We ran rSCAN on AlB2-type TiB2 (biaxial ε∥ = -1.2%, (10-10) plane) and found that its average volume per atom is 8.3 Å^3/atom. When unstrained TiB2 (P6/mmm) is measured, the volume is 8.59 Å³/atom (diffraction).
We ran PET-OMAD-S+D3(BJ) (machine-learned potential) on 1T-ZrS2 and found that its average volume per atom is 20.4 Å^3/atom.
We ran HSE06 hybrid DFT on the Ta-Zr-W compound Ta3ZrW2 [P4/mmm] and found that its average volume per atom is 18.0 Å^3/atom.
When the Sc-Pd-Zn compound Sc2PdZn [P4/mmm] is calculated with HSE06 hybrid DFT, the average volume per atom is 18.4 Å^3/atom.
When ZrKCs2OH5 [I4mm] (-1% [100] uniaxial strain) is calculated with r2SCAN meta-GGA, the average volume per atom is 20.6 Å^3/atom.
We ran PET-OMAD-S (machine-learned potential) on the magnesium yttrium silicide Mg2YSi2 [P4/mmm] (biaxial ε∥ = -0.8%, (001) plane) and found that its average volume per atom is 19.4 Å^3/atom.
We ran DFT (PBEsol) on the Mo-Zn-Al compound MoZn2Al [P4/mmm] and found that its average volume per atom is 14.0 Å^3/atom.
We ran SOGGA on AuCrO2 [Cmcm] and found that its average volume per atom is 11.5 Å^3/atom.
When the Ta-V-Ti-Ga compound TaVTi4Ga2 [I4/mmm] (biaxial ε∥ = +1%, (001) plane) is calculated with SevenNet-l3i5 (machine-learned potential) (remark: doubtful: it relaxed to a cell whose proportions differ from the given one's by over 8%), the average volume per atom is 16.2 Å^3/atom.
We ran r2SCAN meta-GGA on the Ba-Sr compound Ba3Sr [Cmmm] and found that its average volume per atom is 62.7 Å^3/atom.
When the barium scandium oxide Ba2Sc2O5 [P4/mmm] is calculated with r2SCAN meta-GGA, the average volume per atom is 15.7 Å^3/atom.
We ran MACE-MPA-0 (machine-learned potential) on the cadmium hafnium tin oxide Cd2HfSnO6 [R3] and found that its average volume per atom is 12.9 Å^3/atom.
We ran DFT (PBEsol) on RuTiCN [Pmm2] and found that its average volume per atom is 9.6 Å^3/atom.
We ran optPBE-vdW on the Ba-Ag-Pb compound BaAg3Pb [Fmm2] and found that its average volume per atom is 28.1 Å^3/atom.
When the francium barium fluoride FrBaF3 [R3c] is calculated with r2SCAN meta-GGA, the average volume per atom is 25.4 Å^3/atom.
We ran SCAN+rVV10 on A15 Ta3Au [Pm-3n] (-0.5% uniaxial strain along [001]) and found that its average volume per atom is 17.1 Å^3/atom. Experiment gives unstrained Ta3Au (Pm-3n) a volume of 17.78 Å³/atom (diffraction).
When the magnesium vanadium oxide MgVO3 [Cmcm] (-3% [001] uniaxial strain) is calculated with PET-OMat-S+D3(BJ) (machine-learned potential), the average volume per atom is 14.0 Å^3/atom. In experiments on unstrained MgVO3 (Cmmm), the volume is 13.88 Å³/atom (diffraction).
We ran HSE06 hybrid DFT on the La-Al-Sn compound LaAlSn [P-6m2] and found that its average volume per atom is 26.5 Å^3/atom.
When the Pt-Cu-Al compound Pt2CuAl2 [P3m1] is calculated with r2SCAN+rVV10, the average volume per atom is 15.5 Å^3/atom.
We ran rVV10 on Ti3Te5Se [P31m] and found that its average volume per atom is 27.2 Å^3/atom.
When TiPtSi [F-43m] (+3% biaxial strain in the (110) plane) is calculated with PET-MAD-S 1.6 (machine-learned potential), the average volume per atom is 17.3 Å^3/atom.
When the hafnium sulfide HfS3 [P21/m] is calculated with MACE-MPA-0+D3(BJ) (machine-learned potential), the average volume per atom is 19.7 Å^3/atom.
When Co4Ca4BCSi2 [C2/m] is calculated with r2SCAN+rVV10, the average volume per atom is 17.1 Å^3/atom.
We ran DFT (PBEsol) on the niobium vanadium oxide NbV3O10 [P1] and found that its average volume per atom is 18.9 Å^3/atom.